Computed values

Within HSE06 hybrid DFT, O₅Pb₃Ti (space group #4) is found to have a theoretical band gap of 3.60 eV.
Within r2SCAN meta-GGA, FKO₄SZn (space group #15) is found to have a theoretical band gap of 4.90 eV.
Within HSE06 hybrid DFT, Hg3Cl2 (space group Fdd2) is found to have a theoretical band gap of 2.23 eV.
Within r2SCANh, rhombohedral AlLaO₃ (space group #167) is found to have a theoretical band gap of 5.21 eV. When AlLaO3 (R-3c) is measured, the band gap is 5.6 eV (single crystal, optical measurement).
Bi₄O₉Zn (space group #13) was studied in HSE06 hybrid DFT, where its theoretical band gap equals 2.38 eV.
Within HSE06 hybrid DFT, Sn3Te4 (space group R-3m) is found to have a theoretical band gap of 0.00 eV.
AlBa₂C₄LiN₈ (space group #19) was studied in r2SCAN+rVV10, where its theoretical band gap equals 4.58 eV.
P₅Pr (space group #11) was studied in HSE06 hybrid DFT (remark: 4f levels left out), where its theoretical band gap equals 0.53 eV.
Within HSE06 hybrid DFT, CuAu-ordered CuInS₂ is found to have a theoretical band gap of 1.13 eV. Measurements on CuInS2 (chalcopyrite, I-42d) find a band gap of 1.5 eV (298 K).
GeInSe₃ (space group #162) was studied in HSE06 hybrid DFT, where its theoretical band gap equals 1.40 eV.
Within r2SCANh, CuInS₅Zn₃ (space group #20) is found to have a theoretical band gap of 2.06 eV.
Within HSEsol, ordered Hg₀.₇₅Zn₀.₂₅Se (space group #215) is found to have a theoretical band gap of 0.33 eV.
BaCu₂O₂ (space group #141) was studied in HSE06 hybrid DFT, where its theoretical band gap equals 2.61 eV.
InAsSe (space group C2/m) was studied in G0W0 with spin-orbit coupling, where its theoretical band gap equals 0.80 eV.
Within HSE06 hybrid DFT, Ag₃PS₂Te₂ (space group #31) is found to have a theoretical band gap of 0.68 eV.
Within HSE06 hybrid DFT, ordered Mg₀.₅Hg₀.₅Te (space group #122) is found to have a theoretical band gap of 1.55 eV.
Al₃RhZr₂ (space group #166) was studied in r2SCAN meta-GGA, where its theoretical band gap equals 0.00 eV.
Within an optimally tuned hybrid with spin-orbit coupling, O₈TiW₂ (space group #15) is found to have a theoretical band gap of 4.07 eV.
Within HSE06+D3, MoSeTe (space group #164) is found to have a theoretical band gap of 0.66 eV.
Within G0W0 with spin-orbit coupling, Rb₂Te₃Zr (space group #14) is found to have a theoretical band gap of 0.93 eV.
Within DD-r2SCANH with spin-orbit coupling, LiS₂Y (space group #166) is found to have a theoretical band gap of 3.49 eV.
Within HSE06 hybrid DFT, Cs6MgS4 (space group P63mc) is found to have a theoretical band gap of 2.74 eV.
O₆SbScSr₂ (space group #14) was studied in HSE06 hybrid DFT, where its theoretical band gap equals 5.78 eV.
As₂Hf (space group #62) was studied in r2SCAN meta-GGA, where its theoretical band gap equals 0.00 eV.
Within HSE06 hybrid DFT, OTeZr (space group #129) is found to have a theoretical band gap of 1.29 eV.
Within HSE06 hybrid DFT, B₄CeOs₄ (space group #86) is found to have a theoretical band gap of 0.00 eV.
Hf₂N₄Zr (space group #62) was studied in HSE06 hybrid DFT, where its theoretical band gap equals 0.60 eV.
SbSn₅Te₄ (space group #166) was studied in r2SCAN+rVV10, where its theoretical band gap equals 0.00 eV.
Within r2SCAN+U, LiMnO₄Ti (space group #95) is found to have a theoretical band gap of 1.78 eV.
Within r2SCAN+D4, epsilon-Ag₂O₁₁V₄ is found to have a theoretical band gap of 0.78 eV. As measured, Ag2O11V4 (C2/m) has a band gap of 2.0 eV (nanostructure, diffuse reflectance).
C₂KNdO₆ (space group #31) was studied in PBE0 (remark: 4f levels left out), where its theoretical band gap equals 7.06 eV.
Within HSE06 hybrid DFT, Br₉Nb₂S₄Tl₅ (space group #71) is found to have a theoretical band gap of 2.60 eV.